DFT-PBEsol predicts that Sc2InAlN4 in Pmmm (at 5 GPa) has a computed VBM–CBM gap of 0.7 eV.

DFT-r2SCAN predicts that cubic potassium lanthanum tin oxide KLaSn₂O₆ in Fm-3m, No. 225 has a computed VBM–CBM gap of 2.3 eV.

DFT-r2SCAN gives tetragonal Mo₂Pt₂Cu intermetallic in I4mm, No. 107 a computed VBM–CBM gap of 0.0 eV.

revPBE+D3(BJ) gives trigonal AuCuIn₂ intermetallic in P-3m1, No. 164 a computed VBM–CBM gap of 0.0 eV.

DFT-r2SCAN predicts that Mg2LaTe3F in P-6m2 has a computed VBM–CBM gap of 1.9 eV.

DFT (LDA) predicts that trigonal ordered GaSe₀.₅S₀.₅ in P3m1, No. 156 (P3m1 order with 0% unlike pairs) has a computed VBM–CBM gap of 0.9 eV.

PBE+D2 gives monoclinic Ge₄N₄OS in Cm, No. 8 (+2% uniaxial strain along [010]) a computed VBM–CBM gap of 2.6 eV.

DFT-HSE06 predicts that InNbTe4 in Imma has a computed VBM–CBM gap of 0.0 eV.

DFT-HSE06 predicts that monoclinic ordered KCl₀.₅Br₀.₅ in C2/m, No. 12 (+6.75% shear strain between [100] and [010]) has a computed VBM–CBM gap of 5.8 eV.

DFT-PBE gives CaAl2Si2-type BaCd₂As₂ (remark: doubtful: the gap is so narrow that the bands may be crossed or inverted) a computed VBM–CBM gap of 0.1 eV. In the lab, BaCd2As2 (P-3m1) shows a band gap of 0.73 eV (powder, photoluminescence).

DFT-PBE gives a sheet of WMoS4 (-2% uniaxial strain in its plane, at right angles to a shortest lattice vector) a computed VBM–CBM gap of 1.8 eV.

HSE06@PBE gives phenacite-type trigermanium tetranitride (+0.8% uniaxial strain along [0001]) a computed VBM–CBM gap of 3.3 eV.

DFT-HSE06 gives tetragonal RbPbBr₂I in P4/mmm, No. 123 a computed VBM–CBM gap of 2.0 eV.

DFT (LDA) gives V3Si in P63/mmc a computed VBM–CBM gap of 0.0 eV. When V3Si (phase not stated) is measured, the band gap is 0 eV (a metal, no gap).

optB88-vdW predicts that hexagonal WSSe in P-6m2, No. 187 (at 4.5 GPa) has a computed VBM–CBM gap of 0.4 eV. Measurements on WSSe (P3m1) find an optical gap of 1.89 eV (film, 1 layer, 4 K, reflectance contrast and photoluminescence).

PBEsol+D3 gives sinoite (disilicon dinitride oxide) (at 8 GPa) a computed VBM–CBM gap of 5.4 eV.

HSE06@PBE predicts that GaAlN2 in Cm (+1% biaxial strain in the (010) plane) has a computed VBM–CBM gap of 3.9 eV.

DFT-PBE gives monoclinic zirconium(IV) oxide (at 12 GPa) a computed VBM–CBM gap of 4.3 eV. Experimentally, ZrO2 (P21/c) at ambient pressure has a band gap of 5.5 eV.

r2SCAN+rVV10 gives cubic yttrium gold antimonide Y₃Au₃Sb₄ in I-43d, No. 220 (-1.2% biaxial strain in the (001) plane) a computed VBM–CBM gap of 0.7 eV.

HSE06@PBE predicts that triclinic Li₂BiAsF₁₂ in P-1, No. 2 (-0.5% uniaxial strain along [001]) has a computed VBM–CBM gap of 4.9 eV.

DFT-PBEsol gives TiNiGe2 in Pmn21 (-1.5% uniaxial strain along [100]) a computed VBM–CBM gap of 0.0 eV.

DFT-PBEsol gives tetragonal Ta₂Se₈I in I422, No. 97 (+1.6% biaxial strain in the (001) plane) a computed VBM–CBM gap of 0.0 eV. When unstrained Ta2Se8I (I422) is measured, the band gap is 0.26 eV (full Peierls gap, below 263 K transition, resistivity vs temperature).

PBE+D3(BJ) predicts that monoclinic TaMo₃S₅Se₃ in Pm, No. 6 (+1.5% uniaxial strain along [001], other dimensions held) has a computed VBM–CBM gap of 0.0 eV.

HSE06@PBE gives ilmenite cadmium metastannate in R-3, No. 148 (+4.5% biaxial strain in the (11-20) plane) a computed VBM–CBM gap of 2.3 eV. Measurements on unstrained CdSnO3 (ilmenite, R-3) find a band gap of 3.07 eV.